First-principles data

Crystal & Space group & System & Theory & Remark & Work function [eV] & expt. \\
\hline
δ′-NbN & P63/mmc & (10-10) surface, 12.8 Å film & DFT (PBEsol) & - & 3.65 & NbN (phase not stated): work function 3.92 eV \\
MnNi2Si & - & (110) film, about 8 Å thick, with Fe for the outermost Mn & vdW-DF-C09 & - & 4.69 & - \\
ZrB2 & - & (11-20) film, about 9 Å thick, with Nb for the outermost Zr & DFT (PBE) & - & 4.77 & - \\
rhombohedral Bi & - & (0001) face, 19.2 Å film & DFT-LDA & - & 4.39 & Bi (R-3m): work function 4.22 eV (photoelectric) \\
B2 HgLi & - & (1 1 0) face, 4.6 Å film & WC & - & 3.38 & - \\
orthorhombic AlSb & Cmcm, No. 63 & (1 1 0) face, 16.7 Å film & DFT-LDA & - & 4.83 & AlSb (F-43m): work function 4.86 eV (single crystal, (110) face, 300 K) \\
hexagonal NbSe2 & P6_3/mmc, No. 194 & sheet, 3 layers & DFT-LDA & - & 5.27 & - \\
hexagonal ordered Sn0.5Ge0.5 & P-6m2, No. 187 & (0001) face, 14.1 Å film, hydrogen-capped & DFT (PBE) & - & 4.28 & - \\
B1 CTa & - & (0 0 1) face, 8.9 Å film & MS2 & - & 3.51 & work function 4.3 eV ((001) face, experiment quoted from Aizawa) \\
orthorhombic CoFe3 & Immm, No. 71 & (0 1 0) face, 4.0 Å film & DFT (PBEsol) & - & 4.83 & - \\
NiAs-type CrSe & P6_3/mmc, No. 194 & (10-10) face, 9.8 Å film & BLYP & not the ground state & 4.25 & - \\
orthorhombic SiTi & Cmmm, No. 65 & (1 0 0) face, 7.3 Å film & DFT (PBE) & - & 3.90 & - \\
orthorhombic BiGaIrNi & Pmn2_1, No. 31 & (0 1 0) face, 10.5 Å film & r2SCAN meta-GGA & - & 4.30 & - \\
fcc Ir & Fm-3m, No. 225 & (0 0 1) face, 9.6 Å film & vdW-DF-C09 & - & 5.26 & work function 5.67 eV (fcc, single crystal, (001) face) \\
monoclinic Cu3Ni2 & C2/m, No. 12 & (0 0 1) face, 4.0 Å film & r2SCAN+rVV10 & - & 4.65 & - \\
monoclinic AgAu3Pd2 & C2/m, No. 12 & (0 1 0) face, 12.8 Å film & r2SCAN meta-GGA & - & 4.83 & - \\
hcp Al & P63/mmc & (11-20) surface, 11.4 Å film & DFT (PBEsol) & - & 4.10 & Al (Fm-3m): work function 4.2 eV (average value) \\
HfPtSe2Te2 & - & neutral Te vacancy (next to 1 Hf and 2 Pt) in a sheet, 36-atom cell & r2SCAN+D3(BJ)-ATM & doubtful & 4.91 & - \\
hexagonal N2SnZn & P-6m2, No. 187 & (11-20) face, 7.3 Å film & DFT-LDA & - & 4.66 & N2SnZn (Pna21): work function 4.04 eV (film, (001) face, UPS) \\
Sc2Ni2Sn & P4/mbm & (100) surface, 3.6 Å film & DFT (PBE) & - & 3.29 & - \\
Fe2Co & Fmmm & (010) surface, 6.0 Å film & DFT (PBEsol) & - & 5.00 & - \\
orthorhombic GeMoSi & Pnma, No. 62 & (1 0 0) face, 12.4 Å film & DFT (PBE) & - & 4.90 & - \\
monoclinic Al4Li9 & C2/m, No. 12 & (0 0 1) face, 15.5 Å film & DFT (PBE) & - & 2.89 & - \\
CaCd2La & - & (110) film, about 11 Å thick, with Y for the outermost Ca & DFT (PBE) & - & 2.64 & - \\